Q: What does AMSET (on r²SCAN's bands) give for rhombohedral AsTeCl (space group R3m, #160) (light: 520, lifetime: 1, gap: HSE06, bands: semilocal)?
A: The mobility of electrons in the cell is 121.9 cm²/(V s) and the mobility of holes in the cell is 19.4 cm²/(V s).

Q: What does r²SCAN+rVV10 give for rhombohedral AgSbSe2 (space group R-3m, #166)?
A: The volume is 23.4 Å³ per atom.

Q: What does r²SCAN+rVV10 give for TiCuSb (space group F-43m)?
A: The largest atomic moment is 1.19 μB, the magnetisation is 0.00 T, the size of the spin polarisation at Fermi level is 0.00 % and the lead of parallel spins over the best other order is -72.3 meV per magnetic atom.

Q: What does DFT (r2SCAN) give for monoclinic Ca3ZrO5 (space group C2/m, #12)?
A: The formation energy is -3.37 eV per atom.

Task: estimate the hybrid DFT (HSE06) result for monoclinic In4C3PH11F12 (space group Cm, #8).
Answer: theoretical band gap 2.27 eV

Task: estimate the G0W0 with spin-orbit coupling result for monoclinic InSe (space group C2/m, #12).
Answer: theoretical band gap 2.30 eV
Measurements on InSe (hexagonal) find a band gap of 1.32 eV (30 K).

Q: What does DFT (r2SCAN) give for orthorhombic BaSr3Pt5 (space group Pmc21, #26)?
A: The theoretical band gap is 0.00 eV.

Task: estimate the r²SCAN+DMFT at 600 K with a fixed double counting, paramagnetic result for rhombohedral Co3Ni4Cu (space group R-3m, #166) (double counting: fixed, bands: r2scan, kelvin: 600).
Answer: paramagnet's gap by DMFT 0.0 eV, paramagnet's largest lasting local moment along one axis by DMFT 0.61 μB and largest instantaneous local moment along one axis by DMFT 1.56 μB

Q: What does DFT (r2SCAN) give for YRhW3O12 (space group R-3)?
A: The magnetic moment is 0.00 μB per atom.

Q: What does r²SCAN+rVV10 give for monoclinic Sn2(PO4)Cl (space group P21, #4)?
A: The theoretical least direct gap is 3.76 eV.

Q: What does r²SCAN+U give for monoclinic AgTiF6 (space group C2, #5)?
A: The largest atomic moment is 0.45 μB, the magnetisation is 0.00 T and the lead of parallel spins over the best other order is -78 meV per magnetic atom.

Task: estimate the r²SCAN+U result for orthorhombic Mg5V3O8 (space group Amm2, #38).
Answer: formation energy -2.70 eV per atom

Q: What does GW (G₀W₀@HSE06) give for hexagonal NaAgF2 (space group P63/mmc, #194)?
A: The theoretical band gap is 5.33 eV.

Task: estimate the r²SCAN+rVV10 result for monoclinic CrBi3As (space group Cc, #9).
Answer: magnetic moment 0.00 μB per atom

Task: estimate the hybrid DFT (HSE06) result for rhombohedral Cd3IrO6 (space group R3, #146).
Answer: theoretical band gap 1.61 eV

Task: estimate the r²SCAN+rVV10 result for triclinic Al(NO3)2F (space group P-1, #2).
Answer: volume 10.8 Å³ per atom

Q: What does DFT (r2SCAN) give for BaAlSn3 (space group P2/m)?
A: The formation energy is -0.41 eV per atom.

Q: What does r²SCAN+U give for rhombohedral Cr5O12 (space group R-3c, #167)?
A: The largest atomic moment is 2.26 μB, the magnetisation is 0.00 T and the lead of parallel spins over the best other order is -23 meV per magnetic atom.

Q: What does DFT (r2SCAN) give for orthorhombic TiTaCr (space group Imma, #74)?
A: The density is 9.86 g/cm³, the energy above competing phases is 69 meV/atom, the cohesive energy is 5.31 eV/atom and the states at Fermi level is 0.85 per eV per atom.

Task: estimate the r²SCAN+U+rVV10 result for triclinic W2MoO7 (space group P1, #1) (remark: the magnetic order is undecided).
Answer: magnetic moment 0.17 μB per atom

Task: estimate the DFT (r2SCAN) result for PtCd4 (space group Im-3m) (no spin).
Answer: volume 24.1 Å³ per atom

Task: estimate the DFT (r2SCAN) result for monoclinic LiBa3RuNb4O15 (space group Cm, #8).
Answer: largest atomic moment 0.58 μB, magnetisation 0.00 T and lead of parallel spins over the best other order -68 meV per magnetic atom

Q: What does DFT (r2SCAN) give for monoclinic Ba3CaGeN4 (space group P21/c, #14)?
A: The volume is 19.4 Å³ per atom.

Q: What does DFT (r2SCAN) give for tetragonal Ba2Nd2Cu2Ti2O11 (space group P4/mmm, #123)?
A: The volume is 12.7 Å³ per atom.
Experimentally, it has a volume of 12.70 Å³/atom (diffraction).